Computed values

According to PBE, copper indium selenide (CuInSe2) in P6_3/mmc, no. 194 (remark: without LO-TO splitting) has a highest zone-center phonon frequency of 310 cm-1. In experiments on CuInSe2 (I-42d), the highest zone-centre phonon is 212 cm⁻¹ (unpolarised far-infrared reflectivity).